DFT results

Ba$_{2}$SrTi$_{3}$O$_{9}$ (Cm, no. 8) (under biaxial strain of +2.25% in the (001) plane) was studied in rigid-ion Morse (force field) (remark: doubtful), where its volume per atom equals 12.8 A^3/atom.

Ti$_{2}$CdC$_{2}$ (P4mm, no. 99) (at a pressure of 10 GPa) was studied in DFT (PBEsol), where its volume per atom equals 14.7 A^3/atom.

Within PET-MAD-S 1.6 (machine-learned potential), α-Si$_{3}$N$_{4}$ (P31c, no. 159) is found to have a volume per atom of 10.4 A^3/atom. When it is measured, the volume is 10.49 Å³/atom (diffraction).

Within DFT (PBEsol), CsCl-type MgAu is found to have a volume per atom of 17.3 A^3/atom. In the lab, it shows a volume of 17.48 Å³/atom (diffraction).

NaCoCl3 (Cmcm) (-0.8% biaxial strain in the (001) plane) was studied in DFT (PBEsol), where its volume per atom equals 18.9 A^3/atom.

Within r2SCAN+D4, AgIn (P4/mmm, no. 123) is found to have a volume per atom of 20.1 A^3/atom.

Within PBEsol+D3(BJ), ordered Cd$_{0.5}$Zn$_{0.5}$S (R3m, no. 160) is found to have a volume per atom of 21.6 A^3/atom.

LaAlO3 (I4/mcm) was studied in DFT (PBE), where its volume per atom equals 11.2 A^3/atom. In experiments on LaAlO3 (Pm-3m), the volume is 11.08 Å³/atom (diffraction).

IrHf2NbO8 (Cmm2) (-2.4% uniaxial strain along [100]) was studied in DFT (LDA), where its volume per atom equals 11.4 A^3/atom.

AlSb was studied in PBE+D3(BJ), where its volume per atom equals 29.2 A^3/atom. When AlSb (F-43m) is measured, the volume is 28.86 Å³/atom (diffraction).

MnZn$_{2}$Te$_{3}$ (Imm2, no. 44) was studied in MACE-MPA-0 (machine-learned potential) (remark: not the ground state), where its volume per atom equals 30.8 A^3/atom.

LiMgAlF$_{6}$ (P$\bar{3}$1c, no. 163) was studied in DFT (PBE), where its volume per atom equals 10.2 A^3/atom.

InNO$_{3}$ (R3m, no. 160) was studied in DFT (PBEsol), where its volume per atom equals 16.2 A^3/atom.

rock-salt ScSb (Fm-3m) was studied in DFT (r2SCAN), where its volume per atom equals 25.5 A^3/atom. Experimentally, it has a volume of 25.14 Å³/atom (diffraction).

Within PBE+U, MnCoO3 (R-3) is found to have a volume per atom of 10.0 A^3/atom.

tetragonal Mo$_{2}$N (under biaxial strain of +1.2% in the (001) plane) was studied in CHGNet 0.3.0 (machine-learned potential), where its volume per atom equals 12.2 A^3/atom. Experimentally, unstrained Mo2N (I41/amd) has a volume of 11.76 Å³/atom (diffraction).